DFT results

r2SCAN+U+rVV10 gives CsCrBrCl2 (I4/mcm) a volume of 27.4 Å³ per atom. r2SCAN gives MnAl₅P₆O₂₄ (F222) a volume of 23.9 Å³ per atom. rev-vdW-DF2 predicts that C₂N₂S₂ (C2) has a density of 1.73 g/cm³ and an energy above competing phases of 545 meV/atom. PBE gives VCl₃ (R3̄) a formation energy of -1.30 eV per atom. When VCl3 (BiI3 type, R-3) is measured, the formation enthalpy is -137 kcal/mol. r2SCAN gives SrB₃PO₈ (P2₁2₁2₁) a density of 3.55 g/cm³, an energy above competing phases of 32 meV/atom and a cohesive energy of 6.31 eV/atom. r2SCAN predicts that Na₂TeO₃ (P2₁) has a formation energy of -1.61 eV per atom. Experimentally, Na2TeO3 (P21/c) has a formation enthalpy of -1003 kJ/mol. r2SCAN predicts that BiBO₃ (Pna2₁) has a density of 6.09 g/cm³, an energy above competing phases of 105 meV/atom and a cohesive energy of 5.28 eV/atom. PBE predicts that Heusler AlNbCo₂ (Fm3̄m) has a largest atomic moment of 1.04 μB, a magnetisation of 0.44 T, a size of the spin polarisation at Fermi level of 100 % and a lead of parallel spins over the best other order of 72 meV per magnetic atom. When AlNbCo2 (Fm-3m) is measured, the ordered moment is 0.67 μB (for Co) and the saturation moment per atom is 0.338 μB (L2_1). PBE predicts that TbPO₄ (I4₁/amd) (remark: 4f levels left out) has a calculated band gap of 5.86 eV. r2SCAN predicts that IrLi₄N₂ (Immm) has a calculated band gap of 0.00 eV. r2SCAN predicts that Ir₂RuB₂ (R3m) has a calculated band gap of 0.00 eV. rev-vdW-DF2 gives Ta₃Cs₂I₅Br₄ (C2/m) a volume of 36.2 Å³ per atom. PBE predicts that RaI₂O₆ (C2/c) has a volume of 20.9 Å³ per atom. PBE gives Na₃BS₃ (P6̄2c) a formation energy of -0.93 eV per atom. PBE+U gives MnSr₂O₃Cl (P4/nmm) a calculated band gap of 0.00 eV. r2SCAN gives Al₂Pt₂Eu (Fmmm) a calculated band gap of 0.00 eV. PBE predicts that spinel Al₂ZnSe₄ has a volume of 21.8 Å³ per atom. In the lab, Al2ZnSe4 (I-4) shows a volume of 23.58 Å³/atom (diffraction). r2SCANh gives Ga₂Zn₂BaN₄ (Cm) a formation energy of -0.49 eV per atom. r2SCAN predicts that BeSnB₂O₆ (R3̄) has a formation energy of -2.29 eV per atom. r2SCAN predicts that MgO₄H₂ (P2₁/c) has a magnetic moment of 0.00 μB per atom. r2SCAN+rVV10 predicts that Hg₄AgO₄F (C2/c) has a volume of 15.7 Å³ per atom. r2SCAN+rVV10 predicts that Cs₃As₅O₉ (P31m) has a formation energy of -1.57 eV per atom. r2SCAN gives RhNiO₃ (R3̄) a states at Fermi level of 0.418 per eV per atom. r2SCAN+D4 gives N₂S₃Cl₂ (P2₁) a formation energy of 0.16 eV per atom. r2SCAN+U predicts that Ni₂Cs₃O₅ (Cm) has a volume of 23.9 Å³ per atom. r2SCAN predicts that Be₂NiCo (R3̄m) has a density of 6.59 g/cm³, an energy above competing phases of -3 meV/atom, a cohesive energy of 4.60 eV/atom and a states at Fermi level of 0.30 per eV per atom. HSEsol gives NaAgSiS3 (Cc) a calculated band gap of 3.29 eV. r2SCAN+U predicts that Re₂FeO₈ (P2₁) has a volume of 17.1 Å³ per atom. HSE06 predicts that BeCaSbH (P3m1) has a magnetic moment of 0.00 μB per atom. r2SCAN+rVV10 gives Li₂PtO₆H₆ (P312) a volume of 7.6 Å³ per atom. HSE06 predicts that BiAu₃K₃Sb (R3m) has a calculated band gap of 1.36 eV. PBE gives BiAg₂Ba₂Sb (P6̄m2) a density of 6.84 g/cm³, an energy above competing phases of 3 meV/atom, a cohesive energy of 3.08 eV/atom and a states at Fermi level of 0.014 per eV per atom.